When MnGeO3 [C2/c] (spins alternating (001) planes) is calculated with DFT-r2SCAN, the largest atomic spin magnetic moment is 4.536 Bohr magnetons and the energy difference ΔE with respect to the ferromagnetically initialised state is -25.86 meV per Mn atom. Measurements on MnGeO3 (C2/c) find an ordered moment of 4.29 μB (for Mn, 4 K, neutron powder diffraction). When tetragonal CuFeAg2P2O8 [P-4] (+1.5% uniaxial strain parallel to [001]) is calculated with r2SCAN+rVV10, the largest atomic spin magnetic moment is 3.624 Bohr magnetons. When ferberite (iron tungstate) [P2/c] ((001)-plane biaxial strain: +0.75%) is calculated with LDA+U, the largest atomic spin magnetic moment is 3.584 Bohr magnetons. As measured, FeWO4 (P2/c) has an ordered moment of 4.75 μB (for Fe, at 30 K, by neutron diffraction, on a powder). When hexagonal vanadium monoselenide [P6_3/mmc] ((0001)-plane biaxial strain: -2%) is calculated with r2SCAN+SOC (remark: not the ground state), the largest atomic spin magnetic moment is 2.652 Bohr magnetons and the maximum absolute site-resolved orbital moment m_orb is 0.017 Bohr magnetons. When rhombohedral VHf3Te8 [R-3m] is calculated with HSE06+D3(BJ) (remark: doubtful), the largest atomic spin magnetic moment is 1.895 Bohr magnetons. We ran PBEsol+SOC on trigonal Ta2Mo2S5Te3 [P3m1] and found that its largest atomic spin magnetic moment is 0.023 Bohr magnetons. When cubic Sn4Ni3CaO12 [Im-3] is calculated with DFT-r2SCAN, the largest atomic spin magnetic moment is 1.680 Bohr magnetons. When trigonal BiRhBaO6 [P-31c] is calculated with DFT-r2SCAN, the largest atomic spin magnetic moment is 1.070 Bohr magnetons and the total-energy difference E − E(ordered P312) is -2.059 meV atom⁻¹. We ran r2SCAN+SOC on cubic CrBaF6 [Fm-3m] and found that its largest atomic spin magnetic moment is 1.995 Bohr magnetons and its maximum absolute site-resolved orbital moment m_orb is 0.144 Bohr magnetons. When CdMn3Se2Te2 [R3m] (on the lattice of CdZn3Se2Te2) is calculated with DFT-r2SCAN, the largest atomic spin magnetic moment is 4.507 Bohr magnetons. When cubic AlNi4W [F-43m] (same cell size and shape as WMn4Al) is calculated with DFT-HSE06 (remark: doubtful), the largest atomic spin magnetic moment is 1.948 Bohr magnetons. When orthorhombic AuUCsS3 [Cmcm] is calculated with DFT-PBEsol (remark: doubtful: the result may have an error that comes from the set-up or the analysis), the largest atomic spin magnetic moment is 1.804 Bohr magnetons. When monoclinic VNbTaO6 [Cm] (spin-parallel state) is calculated with DFT-HSE06, the largest atomic spin magnetic moment is 2.618 Bohr magnetons. When CsTmS2 [R-3m] (+2% biaxial strain in the (0001) plane, other dimensions held) is calculated with DFT-PBEsol, the largest atomic spin magnetic moment is 1.635 Bohr magnetons and the mean in-plane normal stress in the tension-positive convention is 1.837 GPa. We ran HSE03 on monoclinic PtSn2VS8 [P2/m] (-3.6% uniaxial strain parallel to [100]) (remark: doubtful: the cells may be in different spin or electronic states, so their differences needn't come from the stated change) and found that its largest atomic spin magnetic moment is 1.116 Bohr magnetons. We ran DFT-PBEsol on tetragonal MnLi2Cl4 [I-4] (120° spin spiral) and found that its largest atomic spin magnetic moment is 4.335 Bohr magnetons and its energy difference ΔE with respect to the FM-initialised solution is -1.606 meV per Mn atom.